| Crystal | Space group | System | Theory | Result | experiment |
|---|---|---|---|---|---|
| monoclinic Ba2W2N5 | C2/m | (001) surface | r2SCAN+rVV10 | EA (semi-local DFT) 1.35 eV; ionisation potential from a semi-local functional 1.52 eV | - |
| tetragonal Zr4PdSi | P4/mcc | (211) surface | r²SCAN | E_vac − EF 4.0 eV | - |
| Cu2MgSnSe4 | I-42m | - | r²SCAN | volume 24 Å^3/atom | - |
| Bi25O38 | P1 | - | r²SCAN | shear modulus 28 GPa; E-modulus 69 GPa | - |
| cubic Fe9Co7 | Pm-3m | (100) surface | r²SCAN | γ_surf 3.0 J/m² | - |
| tetragonal LaAg2Bi2 | P4/nmm | - | r²SCAN | magnetic moment per atom 0.0 μB/atom | - |
| cubic Au2Bi | Fd-3m | - | r2SCAN+rVV10 | shear modulus 27 GPa; E-modulus 74 GPa | - |
| cubic Y4Pd12P | Im-3m | - | r²SCAN | bulk modulus K 142 GPa | - |
| hexagonal ErCuGe | P6_3mc | (0001) surface | r²SCAN | γ_surf 1.7 J/m² | - |
| monoclinic V2O3(SO4)2 | C2/c | - | HSE | calculated band gap Eg 3.5 eV | - |
| triclinic KCa2Si3O8(OH) | P-1 | - | r²SCAN | calculated band gap Eg 5.7 eV | - |
| monoclinic Mn2Ge3O8 | C2/m | neutral missing oxygen atom, O-rich limit | r²SCAN | E_f 4.8 eV | - |
| hexagonal YCo3Ni2 | P6/mmm | - | r²SCAN | ΔHf -0.1 eV per atom | - |
| orthorhombic CsCaI3 | Pnma | ion: Mn2+ | r2SCAN+U, scaled to measurement | r2SCAN+U-derived photon energy of Mn(II) emission 2.159 eV | - |
| liberite (Li2BeSiO4) | - | - | DD-RSH-CAM | calculated band gap Eg 10.6 eV | - |
| TmAgTe2 | P3m1 | - | r2SCAN+rVV10 | mass per unit volume 7.22 g cm⁻³; decomposition energy ΔEd (compound minus competing phases) 37 meV atom⁻¹ | density = 7.93 g/cm³ (trigonal, CuScS2 type, X-ray) |
| IrBe4Cd3Sn8P16 | I-4 | - | r²SCAN | magnetic moment per atom 0.0 μB/atom | - |
| tetragonal Ti3Si2 | P4/mbm | (001) surface, slab: large | the study of adsorption in BEEF-vdW (on RPBE's structures) | BEEF-vdW ensemble spread of the H* binding energy 0.13 eV | - |
| rhombohedral SrHf(BO3)2 | R-3 | (0001) surface | r²SCAN | γ_surf 0.9 J/m² | - |
| hexagonal AcCu3 | P6_3/mmc | - | r²SCAN | ΔHf -0.1 eV per atom | - |
| monoclinic BiMgS2Br | C2/m | - | evGW0 | calculated band gap Eg 3.6 eV | - |
| monoclinic MoSb2 | C2/m | - | r²SCAN | bulk modulus K 114 GPa | - |
| CsBaAsS4 | Pnma | - | HSE | calculated band gap Eg 2.9 eV | band gap = 2.91 eV (orthorhombic, TlEuPS4 type, powder, 300 K, UV-vis diffuse reflectance) |
| trigonal Mg3SeS2 | P-3m1 | - | HSE | calculated band gap Eg 3.0 eV | - |
| Pt2NiGe | I4/mmm | - | r²SCAN | volume 14 Å^3/atom | - |
| Ti4Cd2O | C2/m | - | r²SCAN | volume 16 Å^3/atom | - |
| hexagonal Ti2CSb | P6_3/mmc | - | r²SCAN | shear modulus 51 GPa; E-modulus 137 GPa | - |
| rhombohedral BiGeTe3 | R-3 | - | vdW-DF-cx | calculated offset of the lowest direct gap above the band gap Eg in a free-standing single layer 0.24 eV; single-layer E_vac − E_VBM (E_vac − EF for a metal) 5.319 eV; vacuum-level shift from one side of a freestanding layer to the other 0.00 eV; calculated band gap increase from bulk to freestanding monolayer 0.92 eV; areal magnetization of an isolated monolayer 0 μB per nm² | - |
| trigonal BiCuTe2 | P3m1 | - | the study of doping limits (r2SCAN+rVV10, against HSE06's band edges) | p-type pinning level E_pin − E_VBM -0.15 eV; EC − EF at the n-type doping limit 0.85 eV | - |
| monoclinic Ta2NbTe6 | C2/m | (20-1) surface | the study of adsorption in HSE06 (starting from r2SCAN+rVV10's structures) | HSE06 ΔE_ads(H) 0.32 eV | - |
| rhombohedral Hf2V3Co | R-3m | (02-21) surface | the study of adsorption in HSE06+D4 (starting from r2SCAN's structures) | O adsorption energy (HSE06+D4) -3.55 eV | - |
| hexagonal HoY3 | P6_3/mmc | (20-21) surface | r²SCAN | γ_surf 1.0 J/m² | - |